Computed values

VNbHf2O8F2 in #8, at p = 2 GPa by DFT-PBEsol (remark: doubtful) => electron effective mass m* 2.17 mₑ
VAg2NaS3Se in #8 by DFT-HSE06 (remark: doubtful) => electron effective mass m* 4.69 mₑ
Al5ScB2N8 in #156 by DFT-HSE06 => electron effective mass m* 0.85 mₑ
Cs2AgBiCl6 double perovskite in Fm-3m, -1.5% biaxial strain in the (001) plane by DFT-HSE06 => electron effective mass m* 0.37 mₑ
AgBC4N4 in #215, at p = 6 GPa by WC (remark: doubtful) => electron effective mass m* 3.16 mₑ
Bi2S3 in #56, under biaxial strain of +1.6% in the (001) plane by DFT-r2SCAN (remark: doubtful) => electron effective mass m* 0.36 mₑ [expt.: Bi2S3 (Pnma): electron mass = 0.76 m_e (polycrystal, 3.4e+19 carriers per cm³, 295 K)]
Mg2Pb4Se5Te in #164 by DFT-HSE06 => electron effective mass m* 0.25 mₑ
Zn2PbMgTe4 in #38 by DFT-PBEsol (remark: doubtful: the gap is so narrow that the bands may be inverted) => electron effective mass m* 0.18 mₑ